Within DFT-PBE, Ti3SiO8 (P2/m) is found to have a theoretical band gap of 1.48 eV.
Ni3Zn2Al (P4/mmm) was studied in DFT-r2SCAN, where its theoretical band gap equals 0.00 eV.
In the lab, GaSb (P63mc) shows a band gap of 0.84 eV (nanostructure, monochromated valence EELS onset). Within AM05, wurtzite gallium antimonide (P6_3mc) is found to have a theoretical band gap of 0.00 eV.
In the lab, SnO (P4/nmm) shows a band gap of 0.7 eV. alpha-tin monoxide was studied in LDA (VWN) (remark: doubtful: so small a gap may close between the k-points), where its theoretical band gap equals 0.03 eV.
In3BN4 (P3m1) was studied in DFT-PBE, where its theoretical band gap equals 0.19 eV.
TaMo3S8 (Imm2) (-0.5% uniaxial strain along [010]) was studied in r2SCAN+rVV10, where its theoretical band gap equals 0.00 eV.
ordered Ge0.5Si0.5O2 (Cmmm) (under biaxial strain of +2.4% in the (001) plane, other dimensions fixed) was studied in GW (G₀W₀@LDA), where its theoretical band gap equals 4.83 eV.
Pd2PSb2Cl (P2_1) was studied in DFT-PBEsol, where its theoretical band gap equals 0.00 eV.